## WC-type MoN (P-6m2, hexagonal), Mg_Mo, 1 in 27
HSE06 results
density of states within about 0.4 eV of the Fermi energy: 0.419 states/eV per atom

## SrZn5 (P6/mmm, hexagonal), Al_Zn (6-fold site), 1 in 30
r2SCAN+SOC results
density of states within about 0.4 eV of the Fermi energy: 0.346 states/eV per atom

## In2BPAs2 (Imm2, orthorhombic), As_P[0], 30-atom cell
r2SCAN results
density of states within about 0.4 eV of the Fermi energy: 0.062 states/eV per atom

## V12CuGe3 (Pmmm)
HSE06 results
density of states within about 0.4 eV of the Fermi energy: 0.872 states/eV per atom

## TiMoSiGe (Pmm2)
LDA results
density of states within about 0.4 eV of the Fermi energy: 0.663 states/eV per atom

## CaCuPtGe2 (I-4m2, tetragonal), Pt_Ge[0], 25-atom cell
r2SCAN+SOC results
density of states within about 0.4 eV of the Fermi energy: 0.414 states/eV per atom

## α-Ti (P6_3/mmc, hexagonal), Ga_Ti, 2.08% Ga
HSE06 results
density of states within about 0.4 eV of the Fermi energy: 0.673 states/eV per atom

## Be4B (P4/nmm, tetragonal)
HSE06 results
density of states within about 0.4 eV of the Fermi energy: 0.076 states/eV per atom

## HfAuAl (P31m, trigonal)
r2SCAN+SOC results
density of states within about 0.4 eV of the Fermi energy: 0.421 states/eV per atom

## Co3PtCu8Al2 (Pm, monoclinic)
r2SCAN results
density of states within about 0.4 eV of the Fermi energy: 0.491 states/eV per atom
DOS spin polarization near E_F: -39.05 %
largest single-site spin moment (m_max): 1.957 Bohr magnetons

## tetragonal spinel ZnV2O4
WC results
density of states within about 0.4 eV of the Fermi energy: 0.602 states/eV per atom
largest single-site spin moment (m_max): 1.575 Bohr magnetons
experiment: ordered moment 0.65 μB (for V, 1.8 K, neutron powder diffraction)

## ordered Ti5Ge1.5Si1.5 (P-62m, hexagonal), Al_Si, 1 in 6
HISS results
density of states within about 0.4 eV of the Fermi energy: 0.388 states/eV per atom

## Hf6MnAs2 (P-62m, hexagonal)
PBEsol results
density of states within about 0.4 eV of the Fermi energy: 0.804 states/eV per atom
DOS spin polarization near E_F: -0.69 %
largest single-site spin moment (m_max): 0.703 Bohr magnetons

## Mg6Bi2N (Fm-3m, cubic), Va_Mg[0], 36-atom cell
v2-sregTM results
density of states within about 0.4 eV of the Fermi energy: 0.197 states/eV per atom

## Rb2PdAgF6 (I4/mmm, tetragonal), Ca_Rb, 1 in 6
r2SCAN results
density of states within about 0.4 eV of the Fermi energy: 0.277 states/eV per atom

## Sc3Ir2Ga3 (P31m), neutral Ir-on-Sc antisite, 24-atom cell
HSE06 results
density of states within about 0.4 eV of the Fermi energy: 0.453 states/eV per atom

## A15 Nb3Al (Pm-3n, cubic), Lu_Nb, 8.33% Lu
MVS results
density of states within about 0.4 eV of the Fermi energy: 1.091 states/eV per atom

## LaNiPt3Ga6 (P-6m2, hexagonal)
PBEsol results
density of states within about 0.4 eV of the Fermi energy: 0.363 states/eV per atom
Voigt–Reuss–Hill shear modulus: 48.64 GPa
modulus of elasticity (Hill average): 130.9 GPa
single-crystal elastic constant C11: 202.5 GPa
single-crystal elastic constant C12: 113.0 GPa
single-crystal elastic constant C13: 114.8 GPa

## rock-salt InSe (Fm-3m), Lu substituting for In, 1 in 16
HSE06 results
density of states within about 0.4 eV of the Fermi energy: 0.369 states/eV per atom

## Nb3WC4 (R-3m), Mo substituting for W, 1 in 4
PBEsol results
density of states within about 0.4 eV of the Fermi energy: 0.378 states/eV per atom

## RuCo4Cu9 (P-6m2)
MVS results
density of states within about 0.4 eV of the Fermi energy: 0.718 states/eV per atom
DOS spin polarization near E_F: -46.54 %
largest single-site spin moment (m_max): 1.931 Bohr magnetons

## Ra2LaMoO6 (I4/mmm, tetragonal), S_O, 1 in 18
OFR2 results
density of states within about 0.4 eV of the Fermi energy: 0.413 states/eV per atom

## SrPdAg4 (F-43m, cubic), Pd_Ag[0], 24-atom cell
SOGGA results
density of states within about 0.4 eV of the Fermi energy: 0.304 states/eV per atom

## TaMoN (P4/nmm, tetragonal), Ag_Mo, 25% Ag
PBEsol results
density of states within about 0.4 eV of the Fermi energy: 0.424 states/eV per atom

## Sr2Pt4AlSi3 (C222, orthorhombic), Ba_Sr, 1 in 6
r2SCAN results
density of states within about 0.4 eV of the Fermi energy: 0.506 states/eV per atom

## TaNiSi (Pnma, orthorhombic), Ni_Ta[0], 24-atom cell
PBEsol results
density of states within about 0.4 eV of the Fermi energy: 0.551 states/eV per atom

## Ta2TiO6 (P42/mnm), neutral Ta-on-Ti antisite, 36-atom cell
PBEsol results
density of states within about 0.4 eV of the Fermi energy: 0.342 states/eV per atom
DOS spin polarization near E_F: 4.40 %
total magnetic moment per cell: 0.207 Bohr magnetons
largest single-site spin moment (m_max): 0.105 Bohr magnetons

## Ti3AlC (Pm-3m), Zn substituting for Al, 1 in 8
r2SCAN results
density of states within about 0.4 eV of the Fermi energy: 0.612 states/eV per atom

## Pd3Al (P4/mbm), neutral Pd vacancy (site 2 of 3), 32-atom cell
LDA results
density of states within about 0.4 eV of the Fermi energy: 0.576 states/eV per atom

## Zr2Ti3VC6 (P4/mmm, tetragonal)
r2SCAN+SOC results
density of states within about 0.4 eV of the Fermi energy: 0.262 states/eV per atom

## YFePdSi2 (I-4m2, tetragonal), Fe_i[0], 25-atom cell
PBEsol results
density of states within about 0.4 eV of the Fermi energy: 0.635 states/eV per atom

## pyrite IrO2, H_O, 3.12% H
SCAN+rVV10 results
density of states within about 0.4 eV of the Fermi energy: 0.580 states/eV per atom